DFT results

CoCl₂ [P3̄m1, No. 164]; r²SCAN+rVV10; E_form -1.07 eV atom⁻¹; vs experimental value: CoCl2 (R-3m): formation enthalpy = -313 kJ/mol, or -1.08 eV/atom (298 K, assessed thermochemical data)
Ni₇Cd₂B₇ [Cmcm, No. 63]; r2SCAN; E_form -0.19 eV atom⁻¹
Li₄Lu₅Po₆Te₄ [P3̄m1, No. 164]; r²SCAN+rVV10; E_form -1.22 eV atom⁻¹
LiNbO₂ [P6₃/mmc, No. 194]; r2SCAN; E_form -2.61 eV atom⁻¹
YSF [P3̄m1, No. 164]; r2SCAN; E_form -3.32 eV atom⁻¹
BaCuSb [P6₃/mmc, No. 194]; r2SCAN; E_form -0.84 eV atom⁻¹
ScMnAs [P6̄2m, No. 189]; r2SCAN; E_form -0.96 eV atom⁻¹
CePdP [P6₃/mmc, No. 194]; r²SCAN+rVV10; E_form -1.36 eV atom⁻¹
NbSiS [Immm, No. 71]; PBE; E_form -0.66 eV atom⁻¹
TaPt₅Si [P4/mmm, No. 123]; r2SCAN; E_form -0.74 eV atom⁻¹
wurtzite CuI; r2SCAN; E_form -0.19 eV atom⁻¹; vs experimental value: CuI (marshite, F-43m): formation enthalpy = -67.8 kJ/mol (298 K)
BaIr₂ [Fd3̄m, No. 227]; PBE; E_form -0.06 eV atom⁻¹
Mo₂SbS₂ [P2₁/m, No. 11]; PBEsol; E_form -0.62 eV atom⁻¹
DyCo2B2 [I4/mmm]; r2SCAN; E_form -0.54 eV atom⁻¹
Cs3(HF2)2I [Amm2]; r²SCAN+rVV10; E_form -2.30 eV atom⁻¹
Li2Cu2SiS4 [Pnma]; r²SCAN+rVV10; E_form -0.88 eV atom⁻¹